DFT results

[PBE+U] Gd₂Ir₅NiC₂ in #127: formation enthalpy = -0.01 eV per atom
[DFT (PBE)] VGeO4 in Cmmm: formation enthalpy = -1.97 eV per atom
[r²SCAN+D3(BJ)] AlBN₂ in #25, under 1 GPa pressure: volume = 11.3 Å³ per atom
[HSE06@PBE] Nb2O5 in Pmm2: computed band gap E_g = 3.32 eV; vs experimental value: Nb2O5 (Pbam): band gap 3.35 eV (powder, diffuse reflectance)
[DFT-LDA] Sn3C2Ge in P3m1: N(E) within ~0.4 eV of E_F = 0.169 states/eV per atom
[SevenNet-l3i5 (machine-learned potential)] Ba₂HfZrSe₆ in #164: volume = 29.3 Å³ per atom
[DFT (PBEsol)] Al₅P₂As₂Sb in #44: speed of sound (shear waves, polycrystal) = 3.381 km/s, elastic-constant Debye temperature T_D = 393.9 K
[PET-OMat-S (machine-learned potential)] In₆GaP₅As₂ in #107, ε_biax = +2.4% in the (001) plane: volume = 22.6 Å³ per atom
[MACE-MPA-0 (machine-learned potential)] MgIr₂O₄ in #227: incompressibility = 137 GPa
[PBE+D3(BJ)] BiSbS₂I₂ in #31, +1.5% strain applied along the [100] axis: maximum distance from Bi to its first-shell neighbors = 2.777 Å, mean transverse strain ε_trans = -0.573 %
[LAK] ZrN in #216: density of states at the Fermi level = 0.308 states/eV per atom, average electron speed at the Fermi level = 7.257 10⁵ m/s
[DFT (PBE)] Na₂LiAlH₆ in #225, +2% strain applied along the [110] axis: average high-frequency dielectric constant = 3.631, n_avg (long-wavelength limit, mean over directions) = 1.906